Calculated properties

DFT (r2SCAN) gives LaYBr$_{3}$Cl$_{3}$ (space group #174) (+2.25% biaxial (0001) strain at constant perpendicular cell length) a calculated smallest direct gap of 3.864 eV. r2SCAN+rVV10 predicts that Mo$_{2}$S$_{2}$SeTe (space group #156) has a calculated smallest direct gap of 1.212 eV. SCAN predicts that K$_{6}$ZnTe$_{4}$ (space group #186) has a calculated smallest direct gap of 1.900 eV. DFT-PBEsol gives a nanosheet of CdBr$_{2}$ a calculated smallest direct gap of 3.303 eV. GW (G0W0 from PBE) gives rock-salt RbI (space group Fm-3m) a calculated smallest direct gap of 5.935 eV. Experiment gives it a band gap of 6.3 eV (rock salt, mostly low-temperature values). DFT-PBEsol gives a sheet of TiZr2S6 (-1.2% uniaxial strain in its plane, at right angles to a shortest lattice vector) a calculated smallest direct gap of 0.529 eV. MS2 predicts that Ga$_{5}$AlN$_{4}$P$_{2}$ (space group #8) (+2% isotropic strain within the (001) plane) has a calculated smallest direct gap of 0.242 eV. HSE06@PBE predicts that Li$_{2}$ZrN$_{2}$ (space group #164) (uniaxial strain ∥ [11-20]: +3%) has a calculated smallest direct gap of 3.760 eV. PBEsol0 predicts that rhombohedral NaNbO$_{3}$ (space group #161) has a calculated smallest direct gap of 4.778 eV. Measurements on NaNbO3 (Pbcm) find a smallest direct gap of 4.45 eV (295 K, spectroscopic ellipsometry). HSE06@PBE gives BiGaO$_{3}$ (space group #140) (9 GPa) a calculated smallest direct gap of 2.659 eV. HSEsol predicts that SnPtS$_{4}$ (space group #164) has a calculated smallest direct gap of 2.070 eV. HSE06@PBE predicts that GeZrO4 (space group Pmn21) has a calculated smallest direct gap of 3.813 eV.